| Formula | Symmetry | System | Method | Remark | Result | measured |
|---|---|---|---|---|---|---|
| Sn2Pt | P21/c, monoclinic | (010) surface, slab thickness = 6.6 Å | HSE06 hybrid DFT | - | density of states within about 0.2 eV of the Fermi level 0.419 states/eV per atom | - |
| TiTl2LiCl6 | P-3m1, trigonal | - | DFT-LDA | - | density of states within about 0.2 eV of the Fermi level 0.695 states/eV per atom; spin polarisation near the Fermi level 99.97 %; largest spin moment on one atom 0.827 μB | - |
| V5GaAl2 | I4/mmm | (100) surface, 3.7 Å film | DFT-LDA | - | density of states within about 0.2 eV of the Fermi level 1.272 states/eV per atom | - |
| Cr2FeSe4 | C2/m, monoclinic | (110) surface, slab thickness = 17.0 Å | mBEEF | - | density of states within about 0.2 eV of the Fermi level 0.339 states/eV per atom; spin polarisation near the Fermi level 34.16 %; largest spin moment on one atom 3.304 μB | - |
| Cu2GdSi2 | I4/mmm, tetragonal | - | TM | - | density of states within about 0.2 eV of the Fermi level 0.250 states/eV per atom; spin polarisation near the Fermi level -3.60 %; largest spin moment on one atom 6.786 μB | ordered moment 7.2 μB (polycrystal, for Gd, 2 K, neutron powder diffraction) |
| MnAu8Cu2 | - | (110) film, about 8 Å thick (on the ordered crystal's own axes), with Pd for the outermost Au | DFT (PBEsol) | - | density of states within about 0.2 eV of the Fermi level 0.305 states/eV per atom | - |
| BiIn2Sr | - | (100) thin film, film thickness ~10 Å, plane indexed on the ordered lattice, Ga replacing the outermost In atoms | HSE06 hybrid DFT | - | density of states within about 0.2 eV of the Fermi level 0.277 states/eV per atom | - |
| Mo3ZrC2N2 | C2/m, monoclinic | (010) surface, slab thickness = 5.9 Å | r2SCAN meta-GGA | - | density of states within about 0.2 eV of the Fermi level 0.551 states/eV per atom | - |
| CuPt3 | R-3m, rhombohedral | (11-20) surface, slab thickness = 5.4 Å | AM05 | - | density of states within about 0.2 eV of the Fermi level 1.643 states/eV per atom | - |
| NbTaV2O8 | Immm, orthorhombic | (010) surface, slab thickness = 9.8 Å | DFT (PBEsol) | - | density of states within about 0.2 eV of the Fermi level 0.432 states/eV per atom; spin polarisation near the Fermi level 55.71 %; largest spin moment on one atom 1.713 μB | - |
| AlFeMnMo | F-43m, cubic | (110) surface, slab thickness = 8.2 Å | r2SCAN meta-GGA | doubtful | density of states within about 0.2 eV of the Fermi level 0.665 states/eV per atom; spin polarisation near the Fermi level -4.94 %; largest spin moment on one atom 3.580 μB | - |
| AuScBa | P4/nmm, tetragonal | (100) surface, slab thickness = 9.6 Å | r2SCAN meta-GGA | - | density of states within about 0.2 eV of the Fermi level 1.280 states/eV per atom | - |